Simulation summary

Q: What does PBE give for MgGeN2(11-20) surface (space group P3m1, No. 156) (9.6 Å film)?
A: The ionization potential is 4.8 eV.

Task: estimate the PBE result for Sb_Ti in TiHfO4 (space group Pmn2_1, No. 31) (1 in 4).
Answer: net spin moment of the cell 1 μB and largest spin moment on one atom 0.229 μB

Task: estimate the PBEsol result for a 2D form of SnPbSeS (remark: doubtful: the cell and its end members may not have kept one structure).
Answer: energy of mixing from PbSnS2 and PbSnSe2 as such sheets 11.52 meV/atom

Q: What does PBE+U give for alpha-CoNaO2(11-20) surface (8.7 Å film)?
A: The ionization potential is 3.5 eV.

Task: estimate the LDA result for the (0001) surface of hcp Co (space group P63/mmc) (18.1 Å film) (remark: doubtful: it includes the strain energy of another functional's geometry).
Answer: surface energy 3.1 J/m2
In experiments on Co (β (HCP), P63/mmc), the mean surface energy is 2.1 J/m².

Task: estimate the WC result for TaMoSTe3 (space group P3m1, No. 156) (remark: doubtful).
Answer: density of states within about 0.4 eV of the Fermi level 0.488 states/eV per atom

Q: What does PBE give for fcc Ag?
A: The volume is 18 Å³/atom.
In the lab, it shows a volume of 17.06 Å³/atom (diffraction).

Task: estimate the PBEsol result for Al2Ru6Nb3Ti (space group P-3m1, No. 164) (remark: doubtful).
Answer: density of states within about 0.4 eV of the Fermi level 0.305 states/eV per atom

Task: estimate the LDA result for BaGe (space group Cmcm, No. 63).
Answer: density of states within about 0.4 eV of the Fermi level 0.433 states/eV per atom

Task: estimate the PBEsol result for In4AlP3As2 (space group Cm).
Answer: hole mass (harmonic mean over directions) 0.118 m_e

Task: estimate the PBE+D3(BJ) result for Se_i× in ZrSeTe (space group P3m1, No. 156) (27-atom cell).
Answer: largest shift of a host atom 0.436 Å

Task: estimate the MACE-MPA-0 (machine-learned potential) result for YAP (AlYO3).
Answer: volume 10 Å³/atom
Measurements on AlYO3 (P63/mmc) find a volume of 12.34 Å³/atom (diffraction).